Calculations on a film, in (110) orientation, of TiH2 (around 8 Å in thickness) with PBE+SOC yield an electronic density of states near the Fermi level (within about 0.2 eV) of 0.504 states/eV per atom.
With r²SCAN, we obtain for the (111) surface of Cs2ZrI6 in Fm-3m (6.7 Å film) a conduction band minimum below the vacuum level of 3.7 eV.
With MACE-MPA-0 (machine-learned potential), we obtain for a neutral vacancy on the S sublattice in TaPtS2Se2 in P-3m1 (24-atom supercell, elemental reference states) (remark: doubtful: it includes the strain energy of another functional's geometry) an E_form of 1.5 eV.
With PBE, we obtain for the (11-20) surface of wurtzite BN (thickness t = 7.7 Å) a theoretical electronic band gap of 4.0 eV. When bulk BN (hexagonal, P63/mmc) is measured, the band gap is 6.4 eV (approximate).
Calculations on a sheet of MoSeTe with Stillinger-Weber (force field) yield an average in-plane Young's modulus Y2D of 88.78 N/m.
With r²SCAN, we obtain for a neutral vacancy on the Ti sublattice in TiNbAlC in P-6m2 (32-atom supercell, elemental reference states) an E_form of 5.0 eV.
With PBE, we obtain for Ga replacing Cu in a sheet of SnCuO2 (11.1% Ga substitution) a WF of 4.7 eV.
Calculations on CuAg3O2 in Ibam with PBE yield a cell volume per atom of 15 Å^3/atom.
Calculations on the (110) surface of chalcopyrite BeSnAs2 (thickness t = 4.0 Å) with r2SCAN+rVV10 (remark: doubtful: it includes the strain energy of another functional's geometry) yield a γ_surf of 0.8 J/m^2.
With mBJ, we obtain for neutral interstitial O in monoclinic HfO2 (supercell size: 24 atoms) a theoretical widest DOS gap near the Fermi level EF of 5.583 eV and a theoretical energy separation between the highest filled and lowest empty states of 5.583 eV. Experiment gives undoped HfO2 (monoclinic, P21/c) a band gap of 5.8 eV.
With PBE, we obtain for CrVO4-type PVO4 in Cmcm (remark: not the ground state) a cell volume per atom of 11 Å^3/atom. Experimentally, PVO4 (Cmcm) has a volume of 10.65 Å³/atom (diffraction).
With r2SCAN+SOC, we obtain for the (010) surface of TaTiSi2 in Cmmm (thickness t = 11.1 Å) a WF of 3.9 eV.
With HSE03, we obtain for Ga replacing Zn in ZnAl2O4 spinel in Fd-3m (25% Ga substitution) a theoretical widest DOS gap near the Fermi level EF of 4.586 eV and a theoretical energy separation between the highest filled and lowest empty states of 0.000 eV.
With PET-OMAD-S (machine-learned potential), we obtain for Hf substituting for W in NbWCN in P3m1 (1 in 9) an energy of substitution of -2.6 eV.
With PBE+D3(BJ), we obtain for a 2D form of Ag4BrClI2 in I4mm (1L nanosheet) (remark: doubtful) a conduction band minimum below the vacuum level of 4.5 eV.
With PBEsol, we obtain for the (010) surface of IrTe2 in C2/m (thickness t = 6.0 Å) a mean nearest-neighbour (NN) spacing of 2.564 Å, a geometric slab thickness excluding atomic radii of 4.212 Å and a shortest interatomic distance d_min of 2.503 Å.
With r2SCAN+D4, we obtain for the (100) surface of Zn2CdO3 in Cmc21 (thickness t = 10.2 Å) a conduction band minimum below the vacuum level of 5.3 eV.
Calculations on CoPtCu in P3m1 with PBE yield an electronic density of states near the Fermi level (within about 0.2 eV) of 0.896 states/eV per atom, a mean carrier speed at the Fermi energy of 3.808 10⁵ m/s, a spin polarization around the Fermi energy of -62.75 % and a largest atomic spin magnetic moment of 1.794 Bohr magnetons.
With PBE+D3(BJ), we obtain for a 2D form of WTe2 in Pmn21 (number of layers: 3) an electronic density of states near the Fermi level (within about 0.2 eV) of 0.202 states/eV per atom.
Calculations on the (110) surface of ScBN2 in C2/m (7.8 Å film) with BLYP (remark: doubtful: it includes the strain energy of another functional's geometry) yield a γ_surf of -0.4 J/m^2.
With PET-OMat-S (machine-learned potential), we obtain for CdMg2Zn2Te5 in Pm a bulk modulus B of 37 GPa.
Calculations on CsTaTe3 in P63/mmc with LAK yield an electronic density of states near the Fermi level (within about 0.4 eV) of 0.322 states/eV per atom.
Calculations on a neutral S vacancy (site 2 of 2) in 4H-ZnS in P63mc (under +1.6% of biaxial strain in the (0001) plane, 32-atom cell) with HSE06@PBE yield a theoretical widest DOS gap near the Fermi level EF of 2.220 eV and a theoretical energy separation between the highest filled and lowest empty states of 2.220 eV. Measurements on undoped ZnS (4H, P63mc) find a band gap of 3.85 eV.
Calculations on Br replacing Se in LiSnTeSe in R3m (25% Br substitution) with PBE yield an a of 4.173 Å, a cell parameter along the c axis of 20.80 Å, a mean distance between the dopant and its 6 nearest neighbours of 2.953 Å and an atomic volume change ΔΩ/Ω0 of 3.816 %.
Calculations on WC-type TaN with PBE yield an a of 2.952 Å, a cell parameter along the c axis of 2.900 Å, a crystallographic density Dx of 14.79 g/cm^3, a mean nearest-neighbour (NN) spacing of 2.238 Å and a shortest interatomic distance d_min of 2.238 Å. In experiments on TaN (P-6m2), a = 2.936, c = 2.885 Å (B_h). In experiments on TaN (ε, hexagonal B35), the density is 14.3 g/cm³.
With SevenNet-l3i5 (machine-learned potential), we obtain for TaNb3O10 in Cm a cell volume per atom of 14 Å^3/atom.
Calculations on Cd2AlGa3Se8 in C2 with r²SCAN yield a crystallographic density Dx of 4.970 g/cm^3, a mean nearest-neighbour (NN) spacing of 2.448 Å, an a of 8.232 Å, a unit cell dimension b of 10.77 Å, a cell parameter along the c axis of 8.235 Å and a β angle of the conventional unit cell of 90.01 deg.
Calculations on Ru2Si in Pnma with PBEsol yield an a of 5.237 Å, a unit cell dimension b of 3.994 Å, a cell parameter along the c axis of 7.381 Å, a crystallographic density Dx of 9.904 g/cm^3, a mean nearest-neighbour (NN) spacing of 2.438 Å and a shortest interatomic distance d_min of 2.436 Å. Experimentally, it has a density of 9.749 g/cm³ (X-ray).
With SevenNet-l3i5 (machine-learned potential), we obtain for a neutral vacancy on the O sublattice (site 3 of 3) in BaSrNb2O6 in P4/mmm (30-atom supercell, elemental reference states) an E_form of 6.0 eV.
Calculations on Li2AgPd in Fm-3m with LDA yield an a of 5.936 Å, a crystallographic density Dx of 7.247 g/cm^3, a mean nearest-neighbour (NN) spacing of 2.570 Å and a shortest interatomic distance d_min of 2.570 Å.
Calculations on a 2D form of FeI2 in P-3m1 (1L nanosheet) with r²SCAN (remark: not the ground state) yield a net magnetization of 1.3 μB per atom.
With PBEsol, we obtain for Zn2SeS in P-4m2 a cell volume per atom of 21 Å^3/atom.